Calculated properties

[r2SCAN] RbBe₂B₂O₄(BO₃) in No. 31 (remark: signs depend on the cell's orientation): piezoelectric stress constant (e15) = 0.14 C m⁻², piezoelectric stress constant (e24) = 0.05 C m⁻², piezoelectric stress constant (e31) = 0.12 C m⁻², piezoelectric stress constant (e32) = -0.33 C m⁻², piezoelectric stress constant (e33) = 0.10 C m⁻²
[r2SCAN] AsPO₅ in No. 19: calculated band-gap energy = 3.26 eV
[r2SCAN+rVV10] AgNO₂ in No. 44: ΔE_hull = 103 meV per atom, cohesion energy = 3.60 eV/atom, calculated density = 4.99 g/cc; vs expt.: density = 4.453 g/cm³ (orthorhombic, 299 K)
[r2SCAN] TaNbO₅ in No. 9: max. EO coefficient r_ij = 18.2 pm/V, maximum n³r = 216 pm/V, max. EO figure of merit n³r/ε_r (ε_r parallel to the field) = 6.79 pm/V
[HSE06+SOC] Sr₂ZrGeO₆ in No. 225, conduction-band electrons: peak thermoelectric power factor per relaxation time at 300 K = 12 ×10¹⁰ W/(m K² s), peak thermoelectric power factor per relaxation time at 600 K = 35 ×10¹⁰ W/(m K² s), peak thermoelectric power factor per relaxation time at 900 K = 61 ×10¹⁰ W/(m K² s)
[r2SCAN+rVV10] RbAgTe in No. 194: average Rb vibrational frequency ω_av = 74 cm⁻¹, average Ag vibrational frequency ω_av = 82 cm⁻¹, average Te vibrational frequency ω_av = 94 cm⁻¹
[PBEsol+SOC] Hf₅ZnSb₃ in No. 193: energy below which phonons contribute half of the electrical resistivity at 77 K = 11 meV
[r2SCAN] YAl2Ge2 in P-3m1: T_c (μ* = 0.10) = 0.15 K, T_c (μ* = 0.16) = 0.00 K
[r2SCAN] B1 ScN: hole polaron binding energy (Fröhlich model) = 50 meV, Fröhlich polaron binding energy E_p (electron) = 42 meV
[r2SCAN+rVV10] Ba₂YAg₅Se₆ in No. 12, at a temperature of 300 K: third- to second-order force ratio F_3/F_2 in percent at classical thermal displacements = 24, percent of heat-carrying phonon scattering due to four-phonon processes = 19, off-diagonal contribution to lattice thermal conductivity in percent = 34
[r2SCAN] Sc₆As₅S in No. 12: shortest Sc–As distance = 2.71 Å, shortest Sc–S distance = 2.71 Å
[r2SCAN and r2SCAN+rVV10] Ag2SiTe2Se in Cmc21 (remark: signs depend on the cell's orientation): linear EO (Pockels) coefficient r51 = 6.76 pm/V, linear EO (Pockels) coefficient r13 = 6.31 pm/V, linear EO (Pockels) coefficient r23 = 5.64 pm/V, linear EO (Pockels) coefficient r42 = 4.78 pm/V, linear EO (Pockels) coefficient r33 = -4.49 pm/V
[r2SCAN] Au₃AsS₃ in No. 161, at a temperature of 300 K: a-axis lattice thermal conductivity = 0.85 W/m-K, lattice contribution to the b-axis thermal conductivity = 0.85 W/m-K, κ_L along c = 1.1 W/m-K
[HSE06+SOC] CaIn₂O₄ in No. 62, conduction-band electrons: thermopower at 900 K for a doping level of 1e+18 cm⁻³ = -476 μV K⁻¹, thermopower at 900 K for a doping level of 1e+19 cm⁻³ = -281 μV K⁻¹, thermopower at 900 K for a doping level of 1e+20 cm⁻³ = -113 μV K⁻¹
[r2SCAN+SOC] SrCaZnBi₂ in No. 36, free holes (remark: The undoped crystal's own electrons and holes change the coefficient by 10 μV/K or more up to 10¹⁹ per cm³ at 300 K, up to 10²⁰ at 600 K and up to 10²⁰ at 900 K, and the second set's often at heavier doping and lower temperature too. Those values, of which some even have their sign reversed, hang on the overlap, and on giving electrons and holes the same relaxation time. r2SCAN can close a real gap. HSE06 gives these bands no gap): peak thermoelectric power factor per relaxation time at 300 K = 1.8 ×10¹⁰ W/(m K² s), peak thermoelectric power factor per relaxation time at 600 K = 6.2 ×10¹⁰ W/(m K² s), peak thermoelectric power factor per relaxation time at 900 K = 11 ×10¹⁰ W/(m K² s)
[PBEsol+SOC] LaHf₂Ir₂ in No. 139: energy below which phonons contribute half of the electrical resistivity at 77 K = 8.5 meV
[r2SCAN] Cs₂H₂P₂O₇ in No. 15: mean on-site force constant Φ_ii of Cs = 31 N/m, mean on-site force constant Φ_ii of H = 182 N/m, mean on-site force constant Φ_ii of P = 1027 N/m, mean on-site force constant Φ_ii of O = 379 N/m
[r2SCAN+SOC] Ca₂PtSnO₆ in No. 14: intrinsic carrier concentration at 900 K = 2.9e+16 per cm³
[r2SCAN and r2SCAN+rVV10] Ca₄GeSe₅ in No. 79 (remark: signs depend on the cell's orientation): r33 (ionic) = -8.02 pm/V, r51 (ionic) = -4.03 pm/V, r13 (ionic) = -0.62 pm/V, r41 (ionic) = 0.59 pm/V
[r2SCAN] HgGa₄As₄S in No. 160: longitudinal piezoelectric e constant maximised over direction = 0.20 C m⁻², effective d_33 along the optimum direction = 1.8 pC/N, max. piezo charge constant d (shear mode) = 2.9 pC/N, hydrostatic piezoelectric strain coefficient (magnitude) = 1.6 pC/N, maximum longitudinal piezoelectric voltage coefficient = 13.0 mV m/N, largest squared thickness coupling factor = 0.2 %
[HSE06+SOC] Zr3Ni2Pd2Sb4 in Pm, electrons: thermopower at 300 K for a doping level of 1e+18 cm⁻³ = -17 μV K⁻¹, thermopower at 300 K for a doping level of 1e+19 cm⁻³ = -17 μV K⁻¹, thermopower at 300 K for a doping level of 1e+20 cm⁻³ = -18 μV K⁻¹, thermopower at 300 K for a doping level of 1e+21 cm⁻³ = -21 μV K⁻¹
[r2SCAN] NaMgBO3 in C2/c: average volume per atom = 9.9 Å³ per atom; vs expt.: volume = 10.02 Å³/atom (295 K, diffraction)
[r2SCAN+rVV10] ordered W₀.₇₅Mo₀.₂₅Se₁.₅S₀.₅ in No. 156, at a temperature of 300 K: median group velocity of heat-carrying phonons along the direction of lowest thermal conductivity = 1.3 km s⁻¹, median phonon lifetime (heat-carrying modes, minimum-κ direction) = 210 ps
[r2SCAN] BaSnSi₂O₆ in No. 63: α_e = 2.93, electron polaron binding energy = 166 meV, polaron mass for electrons = 1.5 mₑ, Fröhlich polaron coupling constant for holes = 8.78, mean polar LO phonon energy = 55 meV